{"compound": "LiNbSe3", "space_group": "R-3c, no. 167", "method": "revTPSS", "remark": "doubtful: it includes the strain energy of another functional's geometry", "E_form [eV/atom]": -0.71}
{"compound": "silica", "space_group": "C2/c, no. 15", "system": "-3% uniaxial strain parallel to [010]", "method": "GLLB-SC", "remark": "doubtful", "hole effective mass mh* harmonically averaged over directions [m_e]": 3.720}
{"compound": "Ca2CrMoO8", "space_group": "I-4m2", "method": "DFT-PBE", "remark": "doubtful", "E_form [eV/atom]": -2.49}
{"compound": "Ta2VC3", "space_group": "P-3m1", "method": "LDA (VWN)", "density of states within about 0.2 eV of the Fermi energy [states/eV per atom]": 0.404}
{"compound": "ZrTaN2", "space_group": "P-3m1, no. 164", "method": "DFT-PBE", "remark": "without LO-TO splitting", "highest Γ-point phonon frequency [cm⁻¹]": 470}
{"compound": "KNiPS4", "space_group": "P42/mnm", "system": "+2% biaxial strain in the (001) plane", "method": "PET-OMat-S (machine-learned potential)", "energy relative to the unstrained structure [meV/atom]": 4.033, "direction-averaged in-plane stress σip (positive for tension) [GPa]": 1.133}
{"compound": "Pb2TiNbO6", "space_group": "P4/mmm, no. 123", "method": "DFT-PBE", "density of states within about 0.2 eV of the Fermi energy [states/eV per atom]": 0.243}
{"compound": "LuGa3O6", "space_group": "Cm", "method": "MACE-MPA-0+D3(BJ) (machine-learned potential)", "Voigt–Reuss–Hill shear modulus [GPa]": 56.77, "Hill-averaged Young's modulus [GPa]": 149.7, "ν (Hill average)": 0.319, "speed of sound (longitudinal, polycrystalline) [km s⁻¹]": 5.620, "isotropic aggregate VS [km s⁻¹]": 2.898, "elastic Debye temperature θD [K]": 424.4}
{"compound": "Sr3AsCl3", "space_group": "Pm-3m", "method": "DFT-PBEsol", "low-frequency dielectric constant": 10.4}
{"compound": "defect chalcopyrite cadmium gallium selenide", "method": "HSE06@PBE", "calculated energy band gap [eV]": 2.26, "observed": "band gap = 2.43 eV (single crystal, photoelectric measurements)"}
{"compound": "La4O4SSe", "space_group": "P2/m, no. 10", "system": "(001)-plane biaxial strain: +3.6%", "method": "DFT-PBEsol", "remark": "doubtful", "electron band mass [m_e]": 0.84}
{"compound": "cubic strontium zirconate", "space_group": "Pm-3m, no. 221", "method": "DFT-PBE", "average volume per atom [A^3/atom]": 14.5, "observed": "SrZrO3 (Pnma): volume = 13.79 Å³/atom (diffraction)"}
{"compound": "SnSb2P2I2", "space_group": "R3m", "method": "PBE+D3(BJ)", "mass density [g/cm^3]": 5.987, "average nearest-neighbor distance [Å]": 2.873, "cell parameter a [Å]": 3.868, "unit-cell edge length c [Å]": 43.54, "mean first-shell distance ⟨R⟩ for the Sb site [Å]": 3.029}
{"compound": "In5GaSe6", "system": "2D sheet, +2% equibiaxial in-plane strain", "method": "DFT-PBEsol", "electron affinity χ [eV]": 4.54}
{"compound": "AuCoAs", "space_group": "P-62m, no. 189", "system": "P = 5 GPa", "method": "DFT-PBEsol", "density of states within about 0.2 eV of the Fermi energy [states/eV per atom]": 0.944, "spin polarization around the Fermi energy [%]": -54.84, "maximum local spin moment [μ_B]": 0.820}
{"compound": "MgZnO2", "space_group": "C2/m", "system": "-2.4% uniaxial strain along [100]", "method": "PBE+D3", "calculated smallest direct gap [eV]": 2.423, "observed": "MgZnO2 (alloy, P63mc): band gap = 4.5 eV (film)"}
{"compound": "Pt3PdGe2Si2", "space_group": "Pm, no. 6", "system": "-0.8% uniaxial strain parallel to [001]", "method": "DFT-PBEsol", "average volume per atom [A^3/atom]": 15.5}
{"compound": "HfGeSi2O8", "space_group": "Cmm2, no. 35", "method": "DFT-PBEsol", "average volume per atom [A^3/atom]": 9.3}
{"compound": "ordered Hf0.5Zr0.5Cl4", "space_group": "P-1, no. 2", "system": "(100)-plane biaxial strain: -3.6%", "method": "PBE+D3(BJ)", "energy relative to the unstrained structure [meV/atom]": 4.527, "direction-averaged in-plane stress σip (positive for tension) [GPa]": -0.725}
{"compound": "scandium tantalate", "space_group": "Cmc21, no. 36", "system": "+3% uniaxial strain parallel to [010]", "method": "DFT (r2SCAN)", "average volume per atom [A^3/atom]": 12.8}
{"compound": "B20 CoSi", "space_group": "P213", "system": "at 8 GPa", "method": "DFT (r2SCAN)", "cell parameter a [Å]": 4.339, "mass density [g/cm^3]": 7.074, "average nearest-neighbor distance [Å]": 2.274, "minimum distance from Si to its nearest neighbors [Å]": 2.274, "maximum first-shell bond length around silicon [Å]": 2.684, "relative volume change [%]": -2.965, "observed": "CoSi (B20, P213) at ambient pressure: a = 4.444 Å; CoSi (cubic, P213) at ambient pressure: density = 6.65 g/cm³"}
{"compound": "D022 titanium trialuminide", "space_group": "I4/mmm, no. 139", "system": "-2.4% uniaxial deformation along [110], cell otherwise fixed", "method": "DFT (LDA)", "lowest zone-center optical phonon frequency (negative if imaginary) [cm⁻¹]": 208.4}
{"compound": "ordered Mo0.5W0.5N", "space_group": "P4/mmm, no. 123", "method": "SevenNet-l3i5 (machine-learned potential)", "remark": "without LO-TO splitting", "highest Γ-point phonon frequency [cm⁻¹]": 216}
{"compound": "ordered MnS0.8Se0.2", "space_group": "R3m, no. 160", "method": "DFT-PBE", "maximum local spin moment [μ_B]": 4.725}
{"compound": "ordered Ga0.5Al0.5N", "space_group": "P3m1, no. 156", "system": "(0001)-plane biaxial strain: -0.5%", "method": "CHGNet 0.3.0 (machine-learned potential)", "energy relative to the unstrained structure [meV/atom]": 0.604, "direction-averaged in-plane stress σip (positive for tension) [GPa]": -1.639}
{"compound": "HfWO5", "space_group": "Pm, no. 6", "method": "DFT-PBE", "average volume per atom [A^3/atom]": 14.0}
{"compound": "Ba4HfO6", "space_group": "R-3c", "method": "SevenNet-0 (machine-learned potential)", "E_form [eV/atom]": -2.90}
{"compound": "anti-K2NiF4-type Ca4As2O", "method": "hybrid DFT (HSE06)", "calculated smallest direct gap [eV]": 2.239}
{"compound": "TaTiRu2", "space_group": "P4/mmm, no. 123", "method": "PW91", "remark": "doubtful: it includes the strain energy of another functional's geometry", "E_form [eV/atom]": -0.53}
{"compound": "Cs2PbGeO4", "space_group": "C2, no. 5", "method": "DFT (r2SCAN)", "cell parameter a [Å]": 7.646, "lattice constant b [Å]": 10.12, "unit-cell edge length c [Å]": 5.762, "mass density [g/cm^3]": 5.133, "average nearest-neighbor distance [Å]": 2.163, "angle between the a and c axes of the conventional cell [°]": 117.8}
{"compound": "MnFe2CoB2", "space_group": "Cm, no. 8", "method": "DFT-PBEsol", "E_form [eV/atom]": -0.38}
{"compound": "In3Te2S", "space_group": "I4/mmm, no. 139", "system": "P = 6 GPa", "method": "DFT (r2SCAN)", "cell parameter a [Å]": 4.171, "unit-cell edge length c [Å]": 17.44, "mass density [g/cm^3]": 6.915, "average nearest-neighbor distance [Å]": 2.804, "minimum distance from Te to its nearest neighbors [Å]": 2.945, "maximum first-shell bond length around tellurium [Å]": 3.112}